Ag₂TiS₃ (space group #143)
functional: HSE06
theoretical least direct gap: 1.70 eV
theoretical band gap with spin-orbit coupling: 1.53 eV

zinc(II) selenide (ZnSe) (space group #58)
functional: r2SCAN+rVV10
shear modulus: 28 GPa
Young's modulus: 73 GPa
observed: ZnSe (F-43m): shear modulus = 29 GPa (polycrystal, 298 K), Young's modulus = 70 GPa

AgAlF6 (space group C2/m)
functional: r2SCAN+rVV10
density: 3.41 g/cm³
energy above competing phases: 104 meV/atom
cohesive energy: 3.97 eV/atom

CaLu2Rh2GeSi2 (space group Cmc21), (021) surface
functional: r²SCAN
surface energy: 1.36 J/m2

HgCd₄ZnTe₂Se₄ (space group #5)
functional: r2SCAN+rVV10
theoretical band gap: 0.77 eV

Pa₃AsN₄ (space group #63)
functional: r²SCAN
theoretical band gap: 0.73 eV

Ag₈Mn₇PoF₄₈ (space group #1)
functional: r2SCAN+U
density: 4.68 g/cm³
energy above competing phases: 11 meV/atom

NaInTe2 (space group Ibam)
functional: r2SCAN+rVV10
density: 5.27 g/cm³
cohesive energy: 2.93 eV/atom

YMgCu₄ (space group #216)
functional: r²SCAN
mean energy of a set of vacancies: 1.29 eV

Tm2ZrNi2 (space group P-1)
functional: r²SCAN
volume: 20.0 Å³/atom

Mg₄MnO₅ (space group #87)
functional: r2SCAN+rVV10
volume: 9.5 Å³/atom

aluminium tantalate (AlTaO₄) (space group #152)
functional: r²SCAN
volume: 18.5 Å³/atom
observed: AlTaO4 (C2/m): volume = 11.73 Å³/atom (diffraction)

BiMg4Se2I (space group I-4)
functional: r²SCAN
density: 3.93 g/cm³
energy above competing phases: 91 meV/atom
cohesive energy: 2.91 eV/atom

olivine-type Mg₂SnS₄(1 0 0) slab
functional: r²SCAN
ionization energy: 6.82 eV

Hf₂RhPdSnAs(011̄5) slab (space group #160)
functional: r²SCAN
remark: may be polar
surface energy: 1.88 J/m2

Li8PbCd4Sn3Te16 (space group P-4m2)
functional: HSE06
theoretical band gap: 0.96 eV

Na₂Hf₆N₇ (space group #166)
functional: r2SCAN+rVV10
net magnetic moment: 0.00 μB/atom

TbMoSi (space group #129)
functional: r²SCAN
remark: 4f levels left out
theoretical band gap: 0.00 eV

Rb₂CaHfO₄ (space group #13)
functional: HSE06
theoretical band gap: 5.26 eV

HfMo₂ (space group #227)
functional: r²SCAN
shear modulus: 71 GPa
Young's modulus: 192 GPa

NaSi₂(AsO₄)₃ (space group #148)
functional: r2SCAN+rVV10
shear modulus: 67 GPa
Young's modulus: 161 GPa

Ir₂Ga (space group #10), no spin
functional: r²SCAN
volume: 14.1 Å³/atom

Sn₂Nb₂O₇ (space group #9)
functional: r2SCAN+rVV10
net magnetic moment: 0.00 μB/atom

Os₁₂P₂₄H (space group #6), no spin
functional: r²SCAN
volume: 14.5 Å³/atom